Benchmark for orthorhombic Au2Pb

### Band gap
| source | value | notes |
|---|---|---|
| DFT (r2SCAN) | 0.00 eV | calculated |
| expt. | 0 eV | a metal, no gap |